Crystal, Symmetry, System, Theory, Remark, Atomic volume [Å³/atom], experimental value
VSe, P63/mmc, -, PET-OMat-S (machine-learned potential), not the ground state, 18, volume 16.59 Å³/atom (diffraction)
TiSiO4, I41md, -1.5% biaxial strain in the (100) plane, GGA-PBE, -, 9, -
Sr2InTaO6, C2/m, +2% biaxial strain in the (100) plane, GGA-PBEsol, -, 14, unstrained Sr2InTaO6 (C2/m): volume 13.61 Å³/atom (diffraction)
L10 PtNi, P4/mmm, at 16 GPa, MEAM (force field), -, 12, -
InBN2, R3, -, PBE+D3(BJ), -, 12, -
Pb3S2Se, P-3m1, -1% biaxial strain in the (0001) plane, WC, -, 27, -
ScAlO3, R-3c, -, GGA-PBE, -, 10, "ScAlO3 (Pnma): volume 9.30 Å³/atom (283 K, diffraction)"
Zr2AlN3, I4/mmm, -, GGA-PBEsol, -, 11, -
RuNiSi2, P4/mmm, at 1.5 GPa, GGA-PBEsol, -, 12, -
InI3O9, P63, -, r²SCAN, -, 16, "volume 15.97 Å³/atom (293 K, diffraction)"
TaW2Mo2, C2/m, +1.6% biaxial strain in the (001) plane, PET-OMat-S (machine-learned potential), -, 17, -
AlTiGeN, P-6m2, at 1.5 GPa, LDA, -, 15, -
CdZn3Se2Te2, Pm, -1.2% biaxial strain in the (001) plane, SevenNet-0 (machine-learned potential), -, 28, -
HfZr2Ti2N5, R3m, +0.8% biaxial strain in the (0001) plane, r²SCAN, -, 11, -
Y3Sc2AlN6, Cm, -0.8% biaxial strain in the (100) plane, GGA-PBEsol, -, 12, -
GeHf3O8, Pmmm, -, GGA-PBE, doubtful, 12, -
Cu3Bi, Fm-3m, -, PBE+D3(BJ), -, 16, -
SmFe6Ga6, Immm, -, GGA-PBE, -, 14, -
SiO2, P6322, +1.2% biaxial strain in the (0001) plane, Tersoff (force field), -, 17, unstrained SiO2 (P3121): volume 12.58 Å³/atom (diffraction)
LaPt3Ga2, P6/mmm, +1% biaxial strain in the (0001) plane, WC, -, 18, -
SiGe11, P3m1, -, GGA-PBE, -, 24, -
WN, P63mc, -, MACE-MPA-0 (machine-learned potential), -, 12, WN (P-6m2): volume 10.23 Å³/atom (diffraction)
CuPt-ordered Ga2PAs, R3m, R3m order with 50% unlike pairs, GGA-PBE, -, 22, -
CrMoN2, P63/mmc, -, GGA-PBE, -, 9, -
rhombohedral Bi, R-3m, -, GGA-PBE, -, 37, volume 35.38 Å³/atom (diffraction)
Ga2PBr, R3m, -, LDA, -, 25, -
GaAlAsSb, P3m1, -, GGA-PBEsol, -, 26, -
LaTaO4, R-3m, -, PET-OMat-S+D3(BJ) (machine-learned potential), -, 12, LaTaO4 (Cmc21): volume 13.61 Å³/atom (diffraction)
Cs2TlVF6, Fm-3m, -, PET-OMat-S (machine-learned potential), -, 21, volume 19.68 Å³/atom (diffraction)
MnNiP, P-62m, -3.6% biaxial strain in the (0001) plane, SevenNet-0 (machine-learned potential), -, 11, -
Nb5CN4, R-3m, at 3 GPa, LDA, -, 10, -
hexagonal CuS, -, +3.6% uniaxial strain along [0001], r2SCAN+D3(BJ), -, 17, "unstrained CuS (P63/mmc): volume 16.96 Å³/atom (295 K, diffraction)"